DFT results

compound	space group	case	functional	remark	result	experimental value
hexagonal Ca$_4$As$_2$Se	P-6m2, hexagonal	-	MACE-MPA-0 (machine-learned potential)	-	elastic tensor component C$_{44}$ 11.36 GPa; ν$_H$ 0.346; polycrystalline longitudinal sound velocity 4.566 km s⁻¹; speed of sound (shear waves, polycrystal) 2.216 km s⁻¹; Debye temperature Θ$_D$ from the average sound velocity 223.4 K	-
rhombohedral ordered Cd$_3$P$_{0.5}$As$_{1.5}$	R-3m, rhombohedral	-	SevenNet-0 (machine-learned potential)	-	elastic tensor component C$_{44}$ 13.48 GPa	-
trigonal CaTiMoO$_6$ (calcium titanium molybdenum oxide)	P312, trigonal	-	PET-MAD-S 1.6 (machine-learned potential)	-	elastic tensor component C$_{44}$ 45.29 GPa; ν$_H$ 0.304; polycrystalline longitudinal sound velocity 6.561 km s⁻¹; speed of sound (shear waves, polycrystal) 3.484 km s⁻¹; Debye temperature Θ$_D$ from the average sound velocity 498.8 K	-
NiAgCu2	R3m	-	EAM (force field)	-	elastic tensor component C$_{44}$ 26.20 GPa; ν$_H$ 0.388; polycrystalline longitudinal sound velocity 4.114 km s⁻¹; speed of sound (shear waves, polycrystal) 1.758 km s⁻¹; Debye temperature Θ$_D$ from the average sound velocity 249.4 K	-
tetragonal Mn-Pt-Pd compound Mn$_2$PtPd$_5$	P4/mmm, tetragonal	-	PET-OMat-S (machine-learned potential)	-	elastic tensor component C$_{44}$ 83.59 GPa; ν$_H$ 0.339; polycrystalline longitudinal sound velocity 4.332 km s⁻¹; speed of sound (shear waves, polycrystal) 2.138 km s⁻¹; Debye temperature Θ$_D$ from the average sound velocity 289.4 K	-
ZrCu2Al	Fm-3m	on the lattice of ZrCu2Cd	PBE	-	elastic tensor component C$_{44}$ 47.39 GPa; ν$_H$ 0.328; polycrystalline longitudinal sound velocity 4.749 km s⁻¹; speed of sound (shear waves, polycrystal) 2.403 km s⁻¹; Debye temperature Θ$_D$ from the average sound velocity 315.6 K	-
Mg2Hg4S3Se3	P3m1	-	PET-MAD-S 1.6 (machine-learned potential)	-	elastic tensor component C$_{44}$ 12.87 GPa; ν$_H$ 0.365; polycrystalline longitudinal sound velocity 3.386 km s⁻¹; speed of sound (shear waves, polycrystal) 1.563 km s⁻¹; Debye temperature Θ$_D$ from the average sound velocity 175.1 K	-
tetragonal Au-Pd compound AuPd	P4/mmm, tetragonal	using the AuCu cell parameters	EAM (force field)	-	elastic tensor component C$_{44}$ 106.6 GPa; ν$_H$ 0.402; polycrystalline longitudinal sound velocity 4.573 km s⁻¹; speed of sound (shear waves, polycrystal) 1.854 km s⁻¹; Debye temperature Θ$_D$ from the average sound velocity 256.8 K	-
IrZrSr2O6	P4/mmm, #123	-	SevenNet-0 (machine-learned potential)	-	elastic tensor component C$_{44}$ 45.58 GPa	-
tetragonal Ba$_2$ZrSnS$_6$ (barium zirconium tin sulfide)	P4/mmm, tetragonal	-	MACE-MPA-0 (machine-learned potential)	-	elastic tensor component C$_{44}$ 21.97 GPa	-
hexagonal W-Pb compound WPb$_2$	P6$_4$22, hexagonal	using the WSn$_2$ cell parameters	r2SCAN	-	elastic tensor component C$_{44}$ 55.82 GPa; ν$_H$ 0.336; polycrystalline longitudinal sound velocity 4.136 km s⁻¹; speed of sound (shear waves, polycrystal) 2.058 km s⁻¹; Debye temperature Θ$_D$ from the average sound velocity 255.7 K	-
rhombohedral ordered Si$_{0.5}$Ge$_{0.5}$	R-3m, rhombohedral	-	GFN1-xTB (tight binding)	-	elastic tensor component C$_{44}$ 34.75 GPa; ν$_H$ 0.281; Vickers hardness (empirical model) 5.901 GPa; polycrystalline longitudinal sound velocity 5.966 km s⁻¹; speed of sound (shear waves, polycrystal) 3.291 km s⁻¹; Debye temperature Θ$_D$ from the average sound velocity 383.0 K	-
trigonal Cr$_2$Si (chromium silicide)	P-3m1, trigonal	-	PET-OMat-S (machine-learned potential)	-	elastic tensor component C$_{44}$ 52.90 GPa	-
Mg4GeHfO8	P3m1	-	MACE-MPA-0 (machine-learned potential)	-	elastic tensor component C$_{44}$ 22.47 GPa; ν$_H$ 0.349; polycrystalline longitudinal sound velocity 5.521 km s⁻¹; speed of sound (shear waves, polycrystal) 2.661 km s⁻¹; Debye temperature Θ$_D$ from the average sound velocity 389.6 K	-
trigonal Te	P3$_2$21, trigonal	-	PET-OMat-S+D3(BJ) (machine-learned potential)	-	elastic tensor component C$_{44}$ 37.35 GPa; ν$_H$ 0.327; polycrystalline longitudinal sound velocity 2.846 km s⁻¹; speed of sound (shear waves, polycrystal) 1.443 km s⁻¹; Debye temperature Θ$_D$ from the average sound velocity 150.5 K	C44 = 31.4 GPa (trigonal, adiabatic), Poisson's ratio = 0.33 (hexagonal), longitudinal speed of sound = 2610 m/s, transverse speed of sound = 1.41 km/s (polycrystal, 98% dense, ultrasonic pulse-echo), Debye temperature = 153 K (low temperature limit)
trigonal In$_2$GaSb$_3$ (indium gallium antimonide)	P3m1, trigonal	-	MACE-MPA-0 (machine-learned potential)	-	elastic tensor component C$_{44}$ 16.34 GPa; ν$_H$ 0.305; Vickers hardness (empirical model) 2.912 GPa; polycrystalline longitudinal sound velocity 3.564 km s⁻¹; speed of sound (shear waves, polycrystal) 1.888 km s⁻¹; Debye temperature Θ$_D$ from the average sound velocity 193.9 K	-
trigonal Sn$_2$TiS$_5$Se	P3m1, trigonal	-	MACE-MPA-0+D3(BJ) (machine-learned potential)	-	elastic tensor component C$_{44}$ 10.55 GPa	-
trigonal VSi$_3$C$_4$	P3m1, trigonal	-	PET-OMAD-S (machine-learned potential)	-	elastic tensor component C$_{44}$ 86.17 GPa; ν$_H$ 0.256; polycrystalline longitudinal sound velocity 10.21 km s⁻¹; speed of sound (shear waves, polycrystal) 5.846 km s⁻¹; Debye temperature Θ$_D$ from the average sound velocity 880.8 K	-
cubic TlPbBr$_3$ (thallium lead bromide)	Pm-3m, cubic	using the KPbBr$_3$ cell parameters	PBEsol	-	elastic tensor component C$_{44}$ 1.72 GPa; ν$_H$ 0.358	-
tetragonal Ti-Mo-Rh-Co compound TiMoRh$_3$Co$_3$	P-4m2, tetragonal	-	MACE-MPA-0 (machine-learned potential)	-	elastic tensor component C$_{44}$ 138.3 GPa; ν$_H$ 0.286; polycrystalline longitudinal sound velocity 6.266 km s⁻¹; speed of sound (shear waves, polycrystal) 3.428 km s⁻¹; Debye temperature Θ$_D$ from the average sound velocity 481.4 K	-
TiN (titanium nitride)	-	P = 10 GPa	PBE	-	elastic tensor component C$_{44}$ 172.0 GPa; ν$_H$ 0.234; polycrystalline longitudinal sound velocity 10.37 km s⁻¹; speed of sound (shear waves, polycrystal) 6.108 km s⁻¹; Debye temperature Θ$_D$ from the average sound velocity 959.2 K	TiN (B1, Fm-3m) at ambient pressure: Debye temperature = 636 K (calorimetric, computed per mole of metal atoms, not per mole of all atoms, low-temperature specific heat); TiN (Fm-3m) at ambient pressure: Poisson's ratio = 0.22 (ceramic), longitudinal speed of sound = 9.4 km/s (Brillouin scattering), transverse speed of sound = 5.72 km/s (Brillouin scattering); TiN (cubic, Fm-3m) at ambient pressure: C44 = 163 GPa
hexagonal Ta$_4$InAlC$_2$ (tantalum indium aluminum carbide)	P-6m2, hexagonal	-	PET-OMat-S (machine-learned potential)	-	elastic tensor component C$_{44}$ 123.3 GPa	-
rhombohedral PbMgS$_2$ (lead magnesium sulfide)	R-3m, rhombohedral	-	PET-MAD-S 1.6 (machine-learned potential)	-	elastic tensor component C$_{44}$ 43.31 GPa; ν$_H$ 0.255; polycrystalline longitudinal sound velocity 4.515 km s⁻¹; speed of sound (shear waves, polycrystal) 2.588 km s⁻¹; Debye temperature Θ$_D$ from the average sound velocity 305.1 K	-
tetragonal SrAl$_2$PbO$_6$ (strontium aluminum lead oxide)	P4/mmm, tetragonal	-	MACE-MPA-0 (machine-learned potential)	-	elastic tensor component C$_{44}$ 68.16 GPa	-
trigonal ordered Ta$_{0.75}$Nb$_{0.25}$Ni$_2$	P3m1, trigonal	-	PET-OMat-S (machine-learned potential)	-	elastic tensor component C$_{44}$ 63.68 GPa; ν$_H$ 0.339; polycrystalline longitudinal sound velocity 5.168 km s⁻¹; speed of sound (shear waves, polycrystal) 2.551 km s⁻¹; Debye temperature Θ$_D$ from the average sound velocity 363.7 K	-
tetragonal Ni-Co-Ag-Al compound NiCo$_2$AgAl$_2$	P-4m2, tetragonal	-	EAM (force field)	doubtful: it relaxed to a cell whose proportions differ from the given one's by over 8%	elastic tensor component C$_{44}$ 29.89 GPa	-
Cd6S2Se3Te	P3m1	-	LDA	-	elastic tensor component C$_{44}$ 13.46 GPa; ν$_H$ 0.375; polycrystalline longitudinal sound velocity 3.716 km s⁻¹; speed of sound (shear waves, polycrystal) 1.660 km s⁻¹; Debye temperature Θ$_D$ from the average sound velocity 186.1 K	-
trigonal Ga$_2$AlSb$_3$ (gallium aluminum antimonide)	P3m1, trigonal	-	SevenNet-0 (machine-learned potential)	-	elastic tensor component C$_{44}$ 15.42 GPa; ν$_H$ 0.332; Vickers hardness (empirical model) 2.506 GPa; polycrystalline longitudinal sound velocity 3.678 km s⁻¹; speed of sound (shear waves, polycrystal) 1.844 km s⁻¹; Debye temperature Θ$_D$ from the average sound velocity 197.8 K	-
rhombohedral Au-In-Ag compound Au$_4$InAg	R3, rhombohedral	-	PET-OMAD-S (machine-learned potential)	-	elastic tensor component C$_{44}$ 29.41 GPa	-
tetragonal MgK$_2$F$_2$Cl$_2$	I4/mmm, tetragonal	-	PET-MAD-S 1.6 (machine-learned potential)	-	elastic tensor component C$_{44}$ 8.48 GPa	-
hexagonal AlBaBO$_3$F$_2$	P-62c, hexagonal	-	SevenNet-0 (machine-learned potential)	-	elastic tensor component C$_{44}$ 31.59 GPa	-
rhombohedral SnCdPSb	R3m, rhombohedral	-	PBE+D3(BJ)	-	elastic tensor component C$_{44}$ 10.67 GPa	-